DFT results

Crystal & Symmetry & Theory & Remark & Log moment slope with log volume & Hydrostatic bulk modulus [GPa] & expt. \\
\hline
ScZrAu & Cmcm, No. 63 & DFT (r2SCAN) & - & 3.54 & 95.6 & - \\
Sc4Mn4Si7 & I4/mmm & DFT (r2SCAN) & - & 2.23 & 111 & - \\
InWO$_{2}$ & C2/m, No. 12 & r2SCAN+U & - & 0.25 & 85.5 & - \\
NaCl-type GdS & - & DFT (r2SCAN) & - & 0.05 & 94.2 & bulk modulus = 120 GPa \\
Mn$_{3}$Ni$_{2}$Si & Fd$\bar{3}$m, No. 227 & DFT (r2SCAN) & - & 0.62 & 135 & - \\
Ag$_{3}$CrSe$_{4}$ & P$\bar{4}$3m, No. 215 & r2SCAN+rVV10 & - & -0.36 & 22.5 & - \\
Hf$_{5}$VSi$_{4}$ & P4/m, No. 83 & DFT (r2SCAN) & - & 3.50 & 150 & - \\
Co$_{3}$Ga$_{2}$Ge & Cmmm, No. 65 & DFT (r2SCAN) & - & 1.36 & 186 & - \\
CaLa$_{2}$Y$_{4}$ & R$\bar{3}$m, No. 166 & DFT (r2SCAN) & - & 1.44 & 30.2 & - \\
Nb2MnFe3 & P63/mmc & DFT (r2SCAN) & - & 1.46 & 163 & - \\
CrNi$_{15}$Al$_{4}$ & P4/mmm, No. 123 & DFT (r2SCAN) & - & 1.85 & 201 & - \\
ScZrTiIn & P4/nmm & DFT (r2SCAN) & - & 3.99 & 82.7 & - \\
DyFeGe2 & P21/m & DFT (r2SCAN) & 4f moments left out & 1.89 & 94.1 & - \\
MnPdPt$_{2}$ & P4/mmm, No. 123 & DFT (r2SCAN) & - & 0.53 & 201 & - \\
Yb3InC & Pm-3m & DFT (r2SCAN) & - & -0.88 & 60.8 & - \\
Ti$_{3}$V$_{2}$Ge$_{3}$ & P6$_{3}$/mcm, No. 193 & DFT (r2SCAN) & - & 3.31 & 144 & - \\